triclinic scandium hafnium oxide Sc4Hf3O12 (space group P-1, triclinic)
functional: DFT-HSE06
lattice thermal conductivity κa at room temperature (Boltzmann transport, HSE06 hybrid functional): 3.06 W/m-K
b-axis lattice thermal conductivity at room temperature (HSE06, phonon BTE): 2.70 W/m-K
κL,c (300 K, BTE, HSE06): 2.92 W/m-K
κ-weighted median phonon MFP (HSE06, BTE, 300 K): 55.9 nm
direction-averaged LTC in the isotopically pure limit at room temperature (phonon BTE at the HSE06 level): 2.97 W/m-K
HSE06-BTE ratio of four-phonon to total scattering for heat-conducting modes at room temperature: 13.8 %

hexagonal Nb-Mn compound NbMn2 (space group P63/mmc, hexagonal)
functional: DFT-r2SCAN
ΔHf: -0.06 eV atom⁻¹
lab value: formation enthalpy -45.04 kJ/mol, or -0.1556 eV/atom (C14 Laves, MgZn2-type, 298 K, drop isoperibolic calorimetry in Ni bath)

orthorhombic K-Ag-Al compound KAg3Al2 (110) (space group Cmcm, orthorhombic)
functional: DFT-r2SCAN
γ_surf: 0.68 J m⁻²

orthorhombic gallium niobium oxide GaNb3O9 (space group Pmc21, orthorhombic), element: O
functional: r²SCAN, with a core hole
mean EB(O 1s) with the core hole included: 527.87 eV
maximum O 1s BE difference between sites: 0.90 eV

rutile germanium dioxide (space group P42/mnm, tetragonal)
functional: PBEsol, with the gap widened to HSE06's
ion-clamped dielectric constant (Eg increased to the HSE06 value): 3.9
total (electronic + ionic) dielectric constant with the gap shifted to that of HSE06: 14.2

MgAl10O16 (space group R3m)
functional: HSE06, without spin-orbit coupling
calculated bandgap of the photodiode absorber: 6.57 eV

orthorhombic calcium zinc oxide CaZn2O3 (space group Cmc21, orthorhombic)
functional: DD-r²SCANH with spin-orbit coupling
DD-r²SCANH Eg(min. direct) − Eg(fundamental): 0.00 eV

HfTa5Nb6 (space group Immm)
functional: DFT-r2SCAN
net magnetization: 0.00 μB per atom

cubic Ac-Ag-Tl compound AcAg4Tl (space group F-43m, cubic)
functional: DFT-r2SCAN
cell volume per atom: 22.4 Å3/atom

tetragonal Cr-Ni-Ga compound CrNi6Ga (space group P4/mmm, tetragonal)
functional: DFT-r2SCAN
compression modulus: 201 GPa

Sn2(PO4)2(SO4) (space group Cc)
functional: r²SCANh
calculated band gap: 5.18 eV

triclinic lutetium molybdenum oxide LuMoO4 (space group P-1, triclinic), temperature: 300
functional: DFT-r2SCAN
lattice contribution to the c-axis thermal conductivity at room temperature from Boltzmann transport theory at the r2SCAN level: 6.11 W/m-K

TiNi6Zn (space group P4/mmm), compare: mixture
functional: RPBE
GGA-RPBE atomic volume: 11.94 Å3/atom
ΔEf (RPBE): -0.295 eV atom⁻¹
maximum local magnetic moment (RPBE): 0.24 Bohr magnetons

tetragonal gadolinium palladium silicide GdPdSi3 (110) (space group I4mm, tetragonal)
functional: r²SCAN+rVV10
γ_surf: 1.30 J m⁻²

A15 Mo3Ga (space group Pm-3n), (210) surface
functional: DFT-r2SCAN
vacuum work function: 4.47 eV

ZnMoTeO6 (space group P21212)
functional: DFT-HSE06
calculated band gap: 4.13 eV